We ran PBEsol on V2AlC MAX phase [P63/mmc] and found that its formation energy is -0.57 eV per atom. Experimentally, it has a formation enthalpy of -188 kJ/mol (give or take 0.037, at 298 K, from a reaction's equilibrium temperature). We ran r²SCAN on HfPd6Pb [No. 123] and found that its formation energy is -0.61 eV per atom. When Mg5Ag4 [No. 193] is calculated with r²SCAN, the formation energy is -0.16 eV per atom. When CsTl3Bi2 [No. 65] is calculated with r2SCAN+rVV10, the formation energy is -0.05 eV per atom. We ran r²SCAN on AgAu5Ga [No. 123] and found that its formation energy is -0.09 eV per atom. When ScInS2 [No. 166] is calculated with HSE06, the formation energy is -1.45 eV per atom. When Cu3SiTe4 [No. 121] is calculated with r2SCAN+rVV10, the formation energy is -0.12 eV per atom. When CrSn3Ge8Te12 [No. 8] is calculated with r2SCAN+rVV10, the formation energy is -0.09 eV per atom. We ran r2SCAN+rVV10 on Ca3BiO [No. 221] (spin-restricted) and found that its formation energy is -1.74 eV per atom. When Cu2ZnGeTe4 [No. 82] is calculated with HSE06+D3, the formation energy is -0.22 eV per atom. We ran r²SCAN on Cs2SrTe2 [No. 14] (spin-restricted) and found that its formation energy is -1.50 eV per atom. When Heusler ErCu2In is calculated with r²SCAN, the formation energy is -0.38 eV per atom. We ran r2SCAN+rVV10 on CuHg2GaTe4 [I-42m] and found that its formation energy is -0.23 eV per atom. We ran r²SCAN on zincblende ZnS and found that its formation energy is -0.98 eV per atom. In the lab, ZnS (F-43m) shows a formation enthalpy of -205.98 kJ/mol (298 K, more stable of two crystalline forms). When ZrNb3N6 [P21/m] is calculated with r²SCAN, the formation energy is -1.25 eV per atom. When AgInGeS4 [I-4] is calculated with r2SCAN+rVV10, the formation energy is -0.50 eV per atom. We ran r2SCAN+rVV10 on K6CdTe4 [P63mc] and found that its formation energy is -1.15 eV per atom. We ran r2SCAN+rVV10 on GeTe2 [No. 122] and found that its formation energy is -0.02 eV per atom. When BaN2 [No. 15] is calculated with r2SCAN+rVV10, the formation energy is -0.76 eV per atom. In the lab, it shows a formation enthalpy of -41 kcal/mol, or -0.593 eV/atom (298 K). When NiIr3B3 [R-3] is calculated with r2SCAN+rVV10, the formation energy is -0.20 eV per atom. When Sc3Zn3O [No. 227] is calculated with r²SCAN, the formation energy is -1.24 eV per atom. When ZrW7S16 [No. 160] is calculated with HSE06+D3, the formation energy is -0.93 eV per atom. We ran r²SCAN on C15 ZrFe2 and found that its formation energy is -0.20 eV per atom. Experimentally, it has a formation enthalpy of -75 kJ/mol, or -0.26 eV/atom. We ran r²SCAN on LiGdCu2Sb2 [No. 164] and found that its formation energy is -0.62 eV per atom. When Ag2NiF4 [No. 14] is calculated with r²SCAN, the formation energy is -1.64 eV per atom. We ran r2SCAN+rVV10 on CuHgGaTe3 [No. 8] and found that its formation energy is -0.26 eV per atom. When BiZn8Ta7O28 [No. 8] is calculated with r2SCANh, the formation energy is -2.31 eV per atom. We ran r2SCANh on Zn8Ga15SbO32 [No. 166] and found that its formation energy is -1.96 eV per atom. When BiCdS2Cl [Pnma] is calculated with r²SCAN, the formation energy is -0.81 eV per atom. We ran r2SCAN+rVV10 on Hg4BeSe5 [No. 82] and found that its formation energy is -0.35 eV per atom. We ran r2SCANh on Mg16Ge7Si8CN32 [Cm] and found that its formation energy is -0.94 eV per atom. When Ti10Ge3As3 [No. 189] is calculated with r2SCAN+rVV10, the formation energy is -0.89 eV per atom.